DFT results

ThGeSe [I4/mmm, No. 139] by r2SCAN -> lattice constant a 4.062 Å, lattice constant c 17.63 Å
ScAg2Al [Fm-3m, No. 225] by PBEsol -> lattice constant a 6.509 Å, density 6.929 g/cm³, mean distance to the nearest neighbour 2.819 Å, shortest distance between two atoms 2.819 Å; vs lab value: a = 6.564 Å
Ga2PSb [P-4m2, No. 115] by PBE -> lattice constant a 4.138 Å, lattice constant c 5.879 Å
WMoSi4 [Fddd, No. 70], Pb_Mo center, substitution level 1/4 by PBEsol -> lattice constant a 6.550 Å, lattice constant b 6.530 Å, lattice constant c 15.83 Å, mean distance from the doped site to its 10 nearest neighbours 2.812 Å, change in volume per atom 5.782 %
GaAlB2N4 [R3m, No. 160], Cd_Ga center, substitution level 1/4 by PBEsol -> lattice constant a 2.865 Å, lattice constant c 28.76 Å, mean distance from the doped site to its 4 nearest neighbours 2.076 Å, change in volume per atom 1.924 %
Ga2AlAs3 [P3m1, No. 156], (0001) biaxial strain ε = +3% (a {111} plane of the underlying cubic structure) by PBEsol -> lattice constant a 4.144 Å, lattice constant c 9.701 Å
Bi2Sb4Se2Te7 [P1, No. 1] by PBEsol -> lattice constant a 4.242 Å, lattice constant b 10.31 Å, lattice constant c 11.25 Å
Re2MoO9 [Cmmm] by PBE -> lattice constant a 7.396 Å, lattice constant b 12.88 Å, lattice constant c 3.800 Å